At the HSE06@PBE level, LiBaLaTeO6 in F-43m (at 16 GPa) shows a theoretical direct band gap of 5.914 eV.

According to MACE-MPA-0 (machine-learned potential), Ni2CuAg in F-43m has a V/N of 13.0 Å3/atom.

According to r2SCAN, HfZrO4 in Pc (at 8 GPa) (remark: doubtful) has a CBM effective mass of 1.57 m0.

According to PET-MAD-S 1.6 (machine-learned potential), SiGe in P3m1 (+1% biaxial strain in the (10-10) plane) has a strain energy of 2.412 meV per atom and an avg. in-plane stress (+ = tension) of 1.659 GPa.

According to HSE06@PBE, ZrSe2 in I-42d has a theoretical electronic band gap of 2.75 eV. In experiments on ZrSe2 (P-3m1), the band gap is 1.18 eV.

According to HSE06@PBE, MgZn4O5 in P3m1 (+1% biaxial strain in the (0001) plane) has a theoretical electronic band gap of 2.77 eV. When Zn0.8Mg0.2O (alloy, wurtzite, P63mc) is measured, the optical gap is 3.75 eV (film, 300 K, nominal composition, Mg fraction 0.1725 by EDX, Tauc plot of absorption).

According to rev-vdW-DF2, SnHg3Se3Te in Pm has a theoretical electronic band gap of 0.00 eV.

At the r2SCAN level, pyrochlore Bi2Ru2O7 (-1% biaxial strain in the (110) plane) shows a theoretical electronic band gap of 0.00 eV.